Crystal; Symmetry; Case; experiment; Functional; Result
AgAu2; Cmcm; -0.5% biaxial strain in the (001) plane; -; PBE; volume 17.8 Å³ per atom
Fe₃Li₃TeO₈; R3̄m; ε_[0001] = +0.8%, uniaxial; -; PBEsol; "largest spin moment on one atom 3.743 μB; energy relative to the unstrained cell 0.129 meV/atom; uniaxial stress, positive in tension 0.993 GPa"
gray tin (Sn); -; -; volume = 34.19 Å³/atom (diffraction); MACE-MPA-0 (machine-learned potential); volume 35.8 Å³ per atom
GeSi₄C₅; I4̄m2; -; -; r2SCAN+D3(BJ); calculated band gap 1.71 eV
Ge₃Si₃N₈; R3; ε_[0001] = -1.2%, uniaxial; -; PBEsol; "lattice constant a 9.396 Å; lattice constant c 5.687 Å; density 4.745 g/cm³; mean distance to the nearest neighbour 1.762 Å; shortest distance from Ge to its first shell of neighbours 1.811 Å; longest distance from Ge to its first shell of neighbours 1.851 Å"
AlIn₃As₄; Cm; Cm ordering, 46% unlike pairs; -; LDA; volume 26.1 Å³ per atom
SnMoO₄; Cmmm; -; -; PBEsol; net moment 0.00 μB per atom
CuAu-ordered AlGaN₂; -; -; -; CHGNet 0.3.0 (machine-learned potential); volume 11.2 Å³ per atom
Sr2TiN2Br2; I4/mmm; at 10 GPa; -; SevenNet-l3i5+D3(BJ) (machine-learned potential); volume 17.3 Å³ per atom
Ti2Sn2S7Se; P3m1; -0.8% uniaxial strain along [1-100]; -; PET-OMat-S+D3(BJ) (machine-learned potential); "energy relative to the unstrained cell 0.483 meV/atom; uniaxial stress, positive in tension -0.946 GPa"
Zn₂Cd₂S₃Se; P3m1; -; -; PBEsol; "hole mass (harmonic mean over directions) 0.304 m_e; shear modulus (Hill average) 22.06 GPa; Young's modulus (Hill average) 59.46 GPa; elastic constant C11 93.75 GPa; elastic constant C12 50.87 GPa"
In2Al2SbAs2P; Pmm2; -; -; PBE; volume 27.1 Å³ per atom
Ti₃ZrSi₄; Pm; (100) plane strained biaxially by +1%; -; LDA; density of states within about 0.4 eV of the Fermi level 0.401 states/eV per atom
ReFeAs; P-62m; -; -; PBE; "lattice constant a 5.914 Å; lattice constant c 3.919 Å; density 13.30 g/cm³; mean distance to the nearest neighbour 2.335 Å; shortest distance from Fe to its first shell of neighbours 2.247 Å; longest distance from Fe to its first shell of neighbours 2.898 Å"
BiAgF₄; Cmmm; -; -; SevenNet-l3i5 (machine-learned potential); energy of formation -1.95 eV per atom
ZnTlY₃P₄; P4̄3m; -; -; PBEsol; calculated smallest direct gap 1.752 eV